First-principles data

| compound | symmetry | case | theory | remark | result | experiment |
|---|---|---|---|---|---|---|
| PbSi₂C₃ | #44 | Si-site P, 1 in 10 | DFT (PBE) | - | substitution energy 1.43 eV | - |
| TiSTe | #156 | neutral antisite Te on the S sublattice, 27-atom cell, from the pure elements | PET-OMat-S (machine-learned potential) | doubtful: it includes the strain energy of another functional's geometry | formation energy 1.45 eV | - |
| BN | #187 | neutral B vacancy defect (site 2 of 2), 48-atom cell, N-rich | r2SCAN meta-GGA | doubtful: it includes the strain energy of another functional's geometry | formation energy 7.56 eV | - |
| LuNi₂Ge₂ | #139 | (100)-oriented surface, 4.0 Å film | MACE-MPA-0 (machine-learned potential) | - | surface energy 1.25 J/m2 | - |
| AlFe | #221 | - | DFT (PBEsol) | - | calculated band gap 0.00 eV | band gap 0 eV (metallic, no gap) |
| WS2 | P63/mmc | sheet, 2 layers | PBE+D3(BJ) | - | cleavage energy 0.57 J/m2 | - |
| Li3Ga2AlS6 | C2/m | - | PBE0@PBE | - | calculated band gap 3.10 eV | - |
| ScInS₃ | #8 | - | PET-OMat-S (machine-learned potential) | - | formation energy -1.17 eV/atom | - |